* Ba4Sr in I4/m, (100) surface, 10.8 Å film: PET-MAD-S 1.6 (machine-learned potential) surface energy per unit area 0.4 J m⁻²
* L12 Co3W, (111) facet, 6.2 Å film: DFT (PBE) surface energy per unit area 2.7 J m⁻²
* VMoS3Se in P3m1, trigonal, Ga_V, 1 in 4: PBE+D3(BJ) substitutional energy 3.2 eV
* Mg2SSe in Cm, monoclinic, v_Mg⁰ (site 6 of 6), 36-atom cell: HSE06@PBE calculated largest E_g near the Fermi energy 2.482 eV, calculated occupied-unoccupied gap 2.482 eV
* PbCs2GeBr6 in Fm-3m, cubic: PET-OMat-S (machine-learned potential) enthalpy of formation -1.3 eV per atom
* Mo4SeS5Te2, sheet: HSE06 hybrid DFT calculated energy band gap 2.0 eV
* SnAgLiSbAs in Pmm2, orthorhombic: PET-OMat-S (machine-learned potential) alloy formation enthalpy from the P-4m2 parent compounds LiAgSnSb2 and LiAgSnAs2 9.753 meV atom⁻¹
* MgGeO3 (magnesium metagermanate) in C2/m, monoclinic, (001) facet, 17.2 Å film: DFT (PBE) calculated energy band gap 1.4 eV [expt.: bulk MgGeO3 (Pbca): optical gap 5.68 eV (polycrystal, 295 K, diffuse reflectance)]
* MoSiC2 in P3m1, trigonal, Fe_Mo (site 1 of 2), 1 in 8: DFT (PBEsol) D(E) averaged from about 0.4 eV below to about 0.4 eV above E_F 0.394 states/eV per atom
* Ru9W2Ta in P-3m1, trigonal: DFT (PBE) (remark: doubtful: it includes the strain energy of another functional's geometry) enthalpy of formation -0.1 eV per atom
* Al3Ga2Sb4As in R3m, rhombohedral: PBEsol+D3(BJ) (remark: doubtful: it includes the strain energy of another functional's geometry) enthalpy of formation -0.1 eV per atom
* ZnCr2O4 in I41/amd, N substituting for O, 1 in 16: DFT (PBE) a 5.965 Å, unit-cell parameter c 8.280 Å, avg. dopant–NN distance (4 neighbors) 1.947 Å, relative change in mean atomic volume -0.351 %